According to optB86b-vdW, LuBiO2 in R-3m has a theoretical bandgap energy of 0.0 eV.

According to PBEsol+SOC, gamma-MoNi3 has a theoretical bandgap energy of 0.0 eV.

At the CAM-B3LYP level, BS in P-3m1 shows a theoretical bandgap energy of 6.3 eV. In experiments on BS (rhombohedral layered r-BS, R-3m), the band gap is 3.1 eV (powder, 300 K, UV-visible absorption spectroscopy).

At the rev-vdW-DF2 level, AuSn in P21/m shows a theoretical bandgap energy of 0.0 eV. When AuSn (B8_1, P63/mmc) is measured, the band gap is 0 eV (a metal, no gap).

According to mBJ, Ir4Sb4Se3S in R3 (in the unit cell of Ir4Bi4Se3S) has a theoretical bandgap energy of 1.4 eV.

According to HSE, ScO2 in Immm has a theoretical bandgap energy of 5.0 eV.

At the N12 level, AlB2-type VB2 in P6/mmm (under uniaxial strain of -1.5% in the [0001] direction) shows a theoretical bandgap energy of 0.0 eV. When unstrained VB2 (P6/mmm) is measured, the band gap is 0 eV (a metal, no gap).